DFT results

Calculations on orthorhombic ordered InP0.25As0.25Sb0.5 (Aem2) (at p = 1 GPa) with hybrid DFT (HSE06) yield a calculated band gap of 0.44 eV. Calculations on monoclinic C6H10Br2N2Pt (P21/c) with rVV10 yield an electron effective mass of 4.05 m_e. Calculations on orthorhombic Ni2AgCu5 (Pmm2) (-3% [100] uniaxial strain) with r2SCAN+rVV10 yield a density of states within about 0.2 eV of the Fermi level of 0.486 states/eV per atom. Calculations on AgSmS2 (R-3m) with MACE-MPA-0 (machine-learned potential) yield a bulk modulus of 57 GPa. With DFT (r2SCAN), we obtain for Ti5Co6Ni (Immm) (+0.75% shear strain between [010] and [100]) a calculated band gap of 0.00 eV. With DFT (r2SCAN), we obtain for K2Na3Br5 (C2/m) a mean distance from the K site to its 7 nearest neighbours of 3.381 Å. With DFT (LDA), we obtain for rhombohedral HgTl4P4Te (R3m) a bulk modulus of 54 GPa. Calculations on triclinic C8H12N4 (P-1) (+2.4% [001] uniaxial strain) with rVV10 yield a volume of 9.3 Å³/atom. In experiments on unstrained C8H12N4 (P-1), the volume is 9.86 Å³/atom (183 K, diffraction). With DFT (r2SCAN), we obtain for tetragonal La2Ni4CuSi3 (P-4m2) a lattice constant a of 4.116 Å, a lattice constant c of 9.489 Å, a density of 6.821 g/cm³ and a mean distance to the nearest neighbour of 2.520 Å. Calculations on trigonal LaAg3Sb2 (P-3m1) ([1-100]–[11-20] shear strain: +1.12%) with hybrid DFT (HSE06) (remark: doubtful: the gap is so narrow that the bands may be crossed or inverted) yield a calculated band gap of 0.12 eV. With DFT (r2SCAN), we obtain for monoclinic MnBPb (P21/m) (AFM ↑↑↓↓) a density of states within about 0.4 eV of the Fermi level of 0.565 states/eV per atom and a largest spin moment on one atom of 3.517 μB. Calculations on tetragonal V3Fe4 (I4/mmm) (+1% (001) biaxial strain) with DFT (r2SCAN) (remark: doubtful) yield a density of states within about 0.2 eV of the Fermi level of 0.458 states/eV per atom, a spin polarisation near the Fermi level of -4.61 % and a largest spin moment on one atom of 2.440 μB. Calculations on TaNi7 (Fm-3m) with DFT (LDA) yield a density of states within about 0.2 eV of the Fermi level of 1.374 states/eV per atom. With r2SCAN+D4+SOC, we obtain for hexagonal Xe (P63/mmc) a calculated band gap of 6.51 eV. Measurements on Xe (fcc, Fm-3m) find a band gap of 9.3 eV. With GFN1-xTB (tight binding), we obtain for rhombohedral Ti3NiS6 (R-3) (-3% [1-100] uniaxial strain) (remark: doubtful: it relaxed to a cell whose proportions differ from the given one's by over 8%) a volume of 16.9 Å³/atom. Measurements on unstrained Ti3NiS6 (R-3) find a volume of 16.95 Å³/atom (diffraction). With DD-r2SCANH, we obtain for monoclinic ordered Cd0.25Zn0.75S0.75Se0.25 (Cm) (at the lattice parameters of MgZn3S3Se) a calculated band gap of 3.12 eV. Calculations on Mo2Ag2CoAl3 (P4mm) with EAM (force field) yield an elastic constant C44 of 47.30 GPa and a Poisson's ratio (Hill average) of 0.345. Calculations on tetragonal Mn3FePt4 (P4/mmm) with PET-OMat-S (machine-learned potential) (remark: not the ground state) yield a lowest optical phonon at the zone centre (negative if imaginary) of 49.93 cm⁻¹. Calculations on rhombohedral ordered HgS0.2Se0.2Te0.6 (R3m) with PET-OMAD-S (machine-learned potential) yield a bulk modulus of 44 GPa. Calculations on Mn4FePtNi4 (P4mm) (+0.8% biaxial strain in the (001) plane) with HISS yield a density of states within about 0.2 eV of the Fermi level of 0.190 states/eV per atom, a spin polarisation near the Fermi level of 20.40 %, a largest spin moment on one atom of 4.188 μB, an energy relative to the unstrained cell of 0.741 meV/atom and a mean in-plane stress, positive in tension of 0.935 GPa. Calculations on hexagonal LaNiSn (P63/mmc) with rMS-RPBEl yield a density of states within about 0.2 eV of the Fermi level of 1.255 states/eV per atom. Calculations on rhombohedral Y3AlTe6 (R-3) (at p = 1 GPa) with DFT (PBEsol) yield a volume of 30.1 Å³/atom. With DFT (r2SCAN), we obtain for wolframite-type InVO4 (P2/c) (+1% biaxial strain in the (100) plane) a hole mass (harmonic mean over directions) of 1.225 m_e, an energy relative to the unstrained cell of 1.554 meV/atom and a mean in-plane stress, positive in tension of 2.516 GPa. With DFT (r2SCAN), we obtain for orthorhombic LaSc3O6 (Imm2) an electron effective mass of 2.10 m_e.